We ran GGA-PBEsol on Ba2ZrRuO6 (barium zirconium ruthenium oxide) [Fm-3m, cubic] and found that its volume is 13 Å³/atom.
When CrWN2 (chromium tungsten nitride) [Pmm2, orthorhombic] (+1% [010] uniaxial strain) is calculated with MACE-MPA-0 (machine-learned potential), the volume is 9 Å³/atom.
When Sc3CoC4 (scandium cobalt carbide) [Immm, orthorhombic] (biaxial ε∥ = +1%, (001) plane) is calculated with PET-MAD-S 1.6 (machine-learned potential), the volume is 11 Å³/atom. Experiment gives unstrained Sc3CoC4 (Immm) a volume of 11.11 Å³/atom (293 K, diffraction).
When BaSrZr2O6 (barium strontium zirconium oxide) [Pmm2, orthorhombic] (biaxial ε∥ = -0.75%, (001) plane) is calculated with rigid-ion Morse (force field) (remark: doubtful), the volume is 14 Å³/atom.
When intermetallic TiCd [P4/nmm, tetragonal] is calculated with GGA-PBEsol, the volume is 18 Å³/atom. Experimentally, it has a volume of 18.88 Å³/atom (diffraction).
When SnGeSi2O8 [Immm, orthorhombic] (-2% [100] uniaxial strain) is calculated with r²SCAN, the volume is 9 Å³/atom.
We ran GGA-PBE on LaRu2Ge2 (lanthanum ruthenium germanide) [I4/mmm, tetragonal] (biaxial ε∥ = -2%, (110) plane) and found that its volume is 19 Å³/atom.
When CoZnAsBr [R3m] (+1.2% biaxial strain in the (0001) plane) is calculated with GGA-PBEsol, the volume is 20 Å³/atom.
We ran GGA-PBEsol on Pt2Si [P63/mmc] and found that its volume is 15 Å³/atom. When Pt2Si (I4/mmm) is measured, the volume is 15.49 Å³/atom (diffraction).
We ran PET-MAD-S 1.6 (machine-learned potential) on α-cristobalite SiO2 [P43212, tetragonal] (10 GPa) and found that its volume is 11 Å³/atom. As measured, SiO2 (P41212) at ambient pressure has a volume of 14.40 Å³/atom (338 K, diffraction).
We ran PBE+D3(BJ) on InGa2AlS4 [P3m1] and found that its volume is 23 Å³/atom.
When Na3SbAs2Cl2 [Fmm2, orthorhombic] is calculated with GGA-PBEsol, the volume is 24 Å³/atom.
We ran GGA-PBEsol on Ga2AlSb3 [Cm] (Imm2 order) and found that its volume is 29 Å³/atom.
When Pt3Se4Te2 [P3m1, trigonal] is calculated with LDA, the volume is 21 Å³/atom.
We ran rev-vdW-DF2 on AlBP2 [C2/m, monoclinic] (+1% [010] uniaxial strain) and found that its volume is 15 Å³/atom.
We ran GGA-PBEsol on MnNiP (manganese nickel phosphide) [P-62m, hexagonal] and found that its volume is 11 Å³/atom.